First-principles data

* c-ZrO2: DFT-r2SCAN (remark: doubtful) volume per atom 11 Å³ per atom [measured: volume 11.34 Å³/atom (diffraction)]
* Ge5Si9 in R3m, +0.75% [0001] uniaxial strain: GFN1-xTB (tight binding) directionally averaged hole effective mass (harmonic mean) 0.227 m_0, strain energy E_s 0.510 meV atom⁻¹, uniaxial normal stress (compression negative) 0.958 GPa
* BiTe in Fm-3m, +1.5% biaxial strain parallel to (110): DFT (LDA) DOS within ~0.2 eV of E_F 0.768 states/eV per atom, strain energy E_s 1.552 meV atom⁻¹, mean in-plane stress σ_∥ (positive = tensile) 0.744 GPa
* hexagonal diamond Si: MACE-MPA-0 (machine-learned potential) G_H 53.12 GPa, polycrystalline Young's modulus (Hill) 132.3 GPa, elastic constant C11 158.6 GPa, elastic constant C12 58.16 GPa, elastic constant C13 32.41 GPa, elastic constant C33 216.9 GPa [measured: Si (Fd-3m): shear modulus 64.1 GPa; Si (phase not stated): Young's modulus 160 GPa (polycrystal, microscale structure)]
* Na5NiSO2 in P4/mmm, -1% biaxial strain in the (100) plane: MACE-MPA-0 (machine-learned potential) strain energy E_s 1.007 meV atom⁻¹, mean in-plane stress σ_∥ (positive = tensile) -0.839 GPa
* Ag3AuIn4N4I4 in C2, +2.4% [010] uniaxial strain: DFT-PBE strain energy E_s 1.883 meV atom⁻¹, uniaxial normal stress (compression negative) 1.055 GPa
* HgZnS2 in P63mc, at 3 GPa: GLLB-SC directionally averaged hole effective mass (harmonic mean) 0.337 m_0
* Pb2TiNbO6 in P4/mmm, at 5 GPa: DFT-PBE DOS within ~0.2 eV of E_F 0.230 states/eV per atom
* Ti3VO8 in Cm, -0.5% biaxial strain in the (001) plane: DFT-PBE largest Ti–ligand distance in the first coordination shell 2.100 Å, strain perpendicular to the (001) plane 0.459 %
* RuNiSi4 in P4/mmm, +1.5% biaxial strain parallel to (110): SevenNet-l3i5 (machine-learned potential) (remark: doubtful: it relaxed to a cell whose proportions differ from the given one's by over 8%) volume per atom 14 Å³ per atom
* Li2MgSi2O6 in R-3: DFT-PBE cell length a 5.067 Å, cell length c 15.72 Å, theoretical density 2.712 g/cm3, avg. NN distance r_NN 1.720 Å
* Pt3Fe2Ni5 in P4/mmm: WC DOS within ~0.2 eV of E_F 1.120 states/eV per atom, spin polarization near E_F -37.31 %, maximum local spin moment 2.857 μB
* Li4Au3Cu3Ge2 in Cm, +2.4% biaxial strain parallel to (010): PET-MAD-S 1.6 (machine-learned potential) strain energy E_s 7.550 meV atom⁻¹, mean in-plane stress σ_∥ (positive = tensile) 3.022 GPa
* Sn7Si5 in P3m1, +1.2% [11-20] uniaxial strain: SevenNet-l3i5 (machine-learned potential) strain energy E_s 0.571 meV atom⁻¹, uniaxial normal stress (compression negative) 0.529 GPa
* CuZnO2 in P3m1: SevenNet-l3i5 (machine-learned potential) bulk modulus K 110 GPa
* Cu2Mn2AsSb in P4mm: PET-OMat-S (machine-learned potential) (remark: not the ground state) volume per atom 15 Å³ per atom